Within r²SCAN, LiNb3O8 in Cm (remark: doubtful) is found to have a hole mass (harmonic mean over directions) of 4.189 m_e.
Within HSE, Au$_{2}$AgIn$_{2}$Sn in P$\bar{4}$m2 ((001) biaxial strain, ε = -1.5%) (remark: without LO-TO splitting) is found to have a highest zone-center phonon of 149 cm⁻¹.
Within MACE-MPA-0 (machine-learned potential), CsZnBiF$_{6}$ in P312 ((10$\bar{1}$0) biaxial strain, ε = -1%) is found to have an energy relative to the unstrained cell of 0.392 meV/atom and a mean in-plane stress, positive in tension of -0.276 GPa.
Mo2CrMn3 in R-3m was studied in HSE, where its volume equals 12 Å³ per atom.
Fe$_{2}$PtPd in Cmmm was studied in PET-OMat-S (machine-learned potential), where its lowest optical phonon at the zone centre (negative if imaginary) equals 64.91 cm⁻¹.
B2 caesium iodide (under 0.5 GPa pressure) was studied in r²SCAN, where its bulk modulus equals 15 GPa. When CsI (CsCl type, Pm-3m) at ambient pressure is measured, the bulk modulus is 12.6 GPa (286 K, adiabatic, from single-crystal constants, ultrasonic pulse).
Rh$_{3}$Cu in P4/mmm was studied in r²SCAN (remark: without LO-TO splitting), where its highest zone-center phonon equals 254 cm⁻¹.
Sr2Ca2SbBiO in I4mm (-1% uniaxial strain along [001]) was studied in BLYP, where its energy relative to the unstrained cell equals 0.589 meV/atom and its uniaxial stress, positive in tension equals -0.598 GPa.
Within r²SCAN, 21R-carborundum (remark: without LO-TO splitting) is found to have a highest zone-center phonon of 961 cm⁻¹. Experimentally, SiC (3-layer polytype, F-43m) has a highest zone-centre phonon of 795 cm⁻¹ (Raman).
Within r2SCAN+D3(BJ), InGa$_{2}$Te$_{2}$Se in Cm ((001) biaxial strain, ε = +1.5%) is found to have an energy relative to the unstrained cell of 2.224 meV/atom and a mean in-plane stress, positive in tension of 0.751 GPa.
Within r²SCAN, Zr$_{2}$SiGeO$_{8}$ in I$\bar{4}$m2 ((110) biaxial strain, ε = -1%) is found to have a lattice constant a of 6.681 Å, a lattice constant c of 6.067 Å, a density of 5.044 g/cm³, a mean distance to the nearest neighbour of 1.754 Å, a shortest distance from Zr to its first shell of neighbours of 2.105 Å and a longest distance from Zr to its first shell of neighbours of 2.308 Å.
Hf$_{2}$ZnN in R$\bar{3}$m was studied in optB86b-vdW, where its volume equals 15 Å³ per atom.
Within SevenNet-l3i5+D3(BJ) (machine-learned potential), Zn$_{2}$SnSiO$_{6}$ in R3 is found to have an elastic constant C44 of 94.30 GPa, a Poisson's ratio (Hill average) of 0.297, a longitudinal speed of sound in a polycrystal of 7.363 km/s, a transverse speed of sound in a polycrystal of 3.956 km/s and an elastic Debye temperature of 610.1 K.
CuInZrSe$_{3}$ in P2$_{1}$/m was studied in PET-OMat-S (machine-learned potential), where its formation energy equals -0.8 eV per atom.
Within HSE, K$_{2}$BiOF$_{5}$ in I4mm is found to have a computed smallest direct gap of 3.968 eV.
YNbN2 in P63/mmc (+4.5% biaxial strain in the (0001) plane, other dimensions held) was studied in mBEEF, where its computed smallest direct gap equals 0.606 eV.
Within r²SCAN, YRhCuZn in F-43m is found to have a density of states within about 0.2 eV of the Fermi level of 0.551 states/eV per atom and a mean Fermi velocity of 5.804 10⁵ m/s.
NaLuRuH6 in F-43m was studied in SevenNet-l3i5+D3(BJ) (machine-learned potential), where its longitudinal speed of sound in a polycrystal equals 4.370 km/s, its transverse speed of sound in a polycrystal equals 2.084 km/s and its elastic Debye temperature equals 336.6 K.
Within HSEsol, Ag$_{3}$As$_{11}$ in Cm is found to have a computed band gap of 0.8 eV.
Sr2AuAg in P4/mmm was studied in TM, where its formation energy equals -0.3 eV per atom.
PtCd in P4/mmm was studied in r²SCAN, where its phonon-limited resistivity at 300 K equals 4 μΩ cm.
MgLaNO in Pmc2$_{1}$ was studied in r²SCAN (remark: without LO-TO splitting), where its highest zone-center phonon equals 539 cm⁻¹.
HfTiMoPd in F-43m was studied in MS1, where its density of states within about 0.2 eV of the Fermi level equals 0.398 states/eV per atom and its mean Fermi velocity equals 3.900 10⁵ m/s.
Within r²SCAN, Heusler TiCo$_{2}$Ga ((001) biaxial strain, ε = +1.5%) is found to have a density of states within about 0.2 eV of the Fermi level of 0.359 states/eV per atom, a mean Fermi velocity of 3.876 10⁵ m/s, a spin polarisation near the Fermi level of 74.71 %, a largest spin moment on one atom of 0.827 μB, an energy relative to the unstrained cell of 4.955 meV/atom and a mean in-plane stress, positive in tension of 4.206 GPa.